How well do first-principles methods describe C7H8O (P21)?

Volume. Calculations give 9.497 Å³/atom with MACE-MPA-0+D3(BJ) (machine-learned potential), 8.935 Å³/atom with rVV10 and 8.82 Å³/atom with r²SCAN+rVV10. Experiment gives 9.56 Å³/atom (210 K, diffraction).